compound; symmetry; case; functional; remark; result; experimental value
arsenic dioxide; Pmna; pressure: 4.5 GPa; r2SCAN-L; -; density of states within about 0.4 eV of the Fermi level 0.020 states/eV per atom; -
Zr3TiO8; P-43m; -2.4% biaxial strain in the (001) plane; DD-r2SCANH; -; theoretical band gap 5.56 eV; -
Mn3FeCo2Ni6; Pmm2; -1% biaxial strain in the (001) plane; HSE06 hybrid DFT; -; net magnetic moment 1.79 μB/atom; -
MoS7SeW3; -; 2D slab; HSE06 hybrid DFT; -; theoretical smallest direct gap 2.169 eV; -
titanium orthosilicate; I41/a; -; DFT (PBEsol); doubtful; mean electron effective mass 3.05 m_e; -
AgAlNaS4Tl; I-4; -; DFT (PBEsol); -; mean electron effective mass 0.24 m_e; -
ordered TaAs0.5P0.5; Imm2; 17% unlike-species pairs, Imm2 ordering; DFT (PBEsol); -; theoretical band gap 0.00 eV; -
AlB2-type vanadium diboride; -; -; WC; -; volume 7.7 Å³/atom; volume 7.93 Å³/atom (295 K, diffraction)